Simulation summary

Mn2LaSiN (Cmcm, no. 63), Fe_{Mn}, on 1 of 12 sublattice sites by HSE (remark: not the ground state; doubtful: it includes the strain energy of another functional's geometry) → substitution energy 0.00 eV
IrRb4O4 (C2/m, no. 12), V_{Rb}⁰ (4-fold site), supercell size: 36 atoms, reference: pure elements by r²SCAN → defect formation energy 1.80 eV
MnYbSb2 (P4/nmm, no. 129) by MS1 (remark: 4f levels left out; 4f moments left out) → largest spin moment on one atom 3.892 μB; vs measured: MnYbSb2 (orthorhombic Pnma): ordered moment 3.17 μB (single crystal, for Mn, single-crystal neutron diffraction)
SnHgAg2S3Se (Cm, no. 8), O_{S} (site 1 of 2), on 1 of 12 sublattice sites by r²SCAN+D3(BJ)-ATM → theoretical gap between filled and empty levels 0.081 eV
TlLi2 (Cmcm, no. 63), Pb_{Tl}, on 1 of 12 sublattice sites by AM05 (remark: doubtful: it includes the strain energy of another functional's geometry) → substitution energy -0.25 eV
Ag2RhMg3 (P4/mmm, no. 123) by WC → theoretical band gap 0.00 eV
Sn2Ru2Mg (P4/mbm, no. 127) by r²SCAN → lattice constant a 7.452 Å, lattice constant c 3.209 Å, density 8.645 g/cm³, mean distance to the nearest neighbour 2.710 Å, shortest distance between two atoms 2.671 Å
Al4InPAs4 (Imm2, no. 44), Ga_{Al} (site 2 of 4), on 1 of 20 sublattice sites by r²SCAN+D3(BJ)-ATM → substitution energy 0.35 eV
Ga3NbZr4 (I4/mcm, no. 140), Ta_{Zr}, x_Ta = 6.25% by r²SCAN → density of states within about 0.4 eV of the Fermi level 0.877 states/eV per atom
PtRh2Mn3 (P-3m1, no. 164), (10-10) surface plane, film thickness 3.7 Å by r²SCAN → surface energy 2.16 J/m2
Ag3CaSr2 (P-3m1, no. 164), (10-10) surface plane, film thickness 13.9 Å by LDA → work function 2.09 eV
ordered GaSb0.25As0.75 (Cm, no. 8) by r²SCAN → density 5.357 g/cm³, mean distance to the nearest neighbour 2.480 Å, lattice constant a 15.20 Å, lattice constant b 4.079 Å, lattice constant c 7.063 Å, β of the conventional cell 117.7 °
Al3Au8La3 (P-1, no. 2), V_{Au}⁰ (site 3 of 4), 28-atom supercell by GGA-PBEsol → density of states within about 0.4 eV of the Fermi level 0.551 states/eV per atom
PdCs2S2 (Immm, no. 71), Cl_{S}, on 1 of 14 sublattice sites by WC (remark: doubtful: it includes the strain energy of another functional's geometry) → substitution energy -0.05 eV
GeSc2Te4 (I-4m2, no. 119), (100) surface plane, film thickness 8.7 Å by HSE → theoretical band gap 0.98 eV
SnLiAs (R-3m, no. 166), (10-11) surface plane, film thickness 14.4 Å by HSE (remark: doubtful: it includes the strain energy of another functional's geometry) → surface energy 0.30 J/m2
MoKCs2Br6 (Fm-3m, no. 225) by LDA (remark: doubtful: it includes the strain energy of another functional's geometry) → energy of formation -1.50 eV/atom
TlCdLi2 (F-43m, no. 216), (110) surface plane, film thickness 4.8 Å by LDA → work function 3.84 eV
PtTiO4 (I41md, no. 109), (100) surface plane, film thickness 9.7 Å by r²SCAN+D3(BJ) → work function 6.93 eV
germanium dioxide (GeO2) (I-4, no. 82), P_{O} (site 2 of 2), on 1 of 24 sublattice sites by SCAN → net spin moment of the cell 1 μB, largest spin moment on one atom 0.388 μB
SrCa7N4H4 (R3m) by PET-OMAD-S (machine-learned potential) → shear modulus (Hill average) 42.66 GPa, Young's modulus (Hill average) 101.6 GPa, highest zone-centre vibration of the computed cell 835.3 cm⁻¹, energy of mixing from Sr2NH and Ca2NH in the Fd-3m structure 7.670 meV/atom, Poisson's ratio (Hill average) 0.190, longitudinal speed of sound in a polycrystal 6.324 km/s
C49 TiSi2 (Cmcm), (110) surface, 6.8 Å film by r²SCAN → surface energy 2.01 J/m2
HfSr4O6 (R-3c, no. 167), V_{Hf}⁰, supercell size: 44 atoms, reference: pure elements by PET-OMat-S (machine-learned potential) → defect formation energy 13.66 eV
NiTiGeSi (Pmn21, no. 31), (100) surface plane, film thickness 3.8 Å by SevenNet-0 (machine-learned potential) → surface energy 0.92 J/m2